Calculated properties

| Formula | Symmetry | Case | Method | Result | measured |
|---|---|---|---|---|---|
| Ta2Ir5Rh | Amm2, #38 | - | PET-OMat-S (machine-learned potential) | incompressibility 326 GPa | - |
| Hf3Ti3CoSeS | P-6, #174 | - | DFT (PBEsol) | V/N 16 Å³ per atom | - |
| TiSi3NbC5 | P3m1, #156 | +1% uniaxial strain along [0001] | DFT (r2SCAN) | V/N 12 Å³ per atom | - |
| Hf2Rh | I4/mmm, #139 | - | DFT (PBEsol) | ΔE_f -0.6 eV per atom | Hf2Rh (Fd-3m): formation enthalpy -201 kJ/mol, or -0.693 eV per atom (give or take 0.016) |